Simulation summary

As measured, BaAl2O4 (P6322) has a volume of 14.82 Å³/atom (diffraction). When BaAl2O4 in P6322 is calculated with r2SCAN+rVV10, the average volume per atom is 15 Å^3/atom. We ran DFT (r2SCAN) on In₄AlN₅ in Imm2, orthorhombic (-1.2% uniaxial strain along [010]) and found that its strain-induced change in total energy is 1.205 meV per atom and its applied uniaxial stress (σ > 0 for tension) is -2.241 GPa. When Rb2CaCl2I2 in I4/mmm (+1% biaxial strain in the (001) plane) is calculated with DFT (r2SCAN), the strain perpendicular to the (001) plane is -0.416 %. We ran PET-OMat-S (machine-learned potential) on Zr₃HfCu₂ in P4/mmm, tetragonal (remark: without LO-TO splitting) and found that its highest Γ-point phonon frequency is 177 1/cm. We ran DFT-PBEsol on Al₅P₂As₃ in R3m, rhombohedral and found that its electron band mass is 0.31 m₀. We ran DD-RSH-CAM on Ruddlesden–Popper antiperovskite Li₇O₂Br₃ and found that its calculated lowest direct bandgap is 7.889 eV. We ran DFT-PBEsol on Mg2SeTe in P4/mmm and found that its electron band mass is 0.24 m₀. Measurements on unstrained TaNi2Al (Heusler, Fm-3m) find a band gap of 0 eV (a metal, no gap). When Heusler TaNi₂Al (on the lattice of HfNi2Al) is calculated with hybrid DFT (HSE06), the calculated E_gap is 0.0 eV. When GaPSe₄ in P4̄2c, tetragonal (at 0.5 GPa) is calculated with HSE06+D3, the relative volume variation is -3.813 %. When BaCaPtAl in R3m, rhombohedral is calculated with DFT-PBEsol, the (ρλ)_avg over directions is 18.57 10⁻¹⁶ Ω m², the bulk resistivity × MFP, basal plane is 15.72 10⁻¹⁶ Ω m², the ρ0 × λ (∥ c) is 29.11 10⁻¹⁶ Ω m², the ν_VRH is 0.406, the longitudinal wave speed cL in a polycrystal is 2.408 km/s and the vt (polycrystal) is 0.956 km/s. We ran PET-MAD-S 1.6 (machine-learned potential) on MgHf₂C in P6₃/mmc, hexagonal (remark: without LO-TO splitting) and found that its highest Γ-point phonon frequency is 573 1/cm. We ran WC on MgPbCdSnTe₄ in P2/m, monoclinic (remark: doubtful: it includes the strain energy of another functional's geometry) and found that its formation energy per atom is -0.4 eV atom⁻¹. When full-Heusler HfCo₂Ga is calculated with hybrid DFT (HSE06) (remark: doubtful), the average volume per atom is 15 Å^3/atom. When Zr₈AlIn in P4/m, tetragonal is calculated with MACE-MPA-0 (machine-learned potential), the average volume per atom is 22 Å^3/atom. When Cu₂Co₂PtNi in P4/mmm, tetragonal (+1% biaxial strain in the (001) plane, other dimensions held) is calculated with EAM (force field), the strain-induced change in total energy is 2.296 meV per atom and the ⟨σ∥⟩ (tension positive) is 3.051 GPa. We ran r2SCANh on In2ZrF6 in P-3m1 (-2.4% biaxial strain in the (0001) plane) and found that its calculated lowest direct bandgap is 4.421 eV.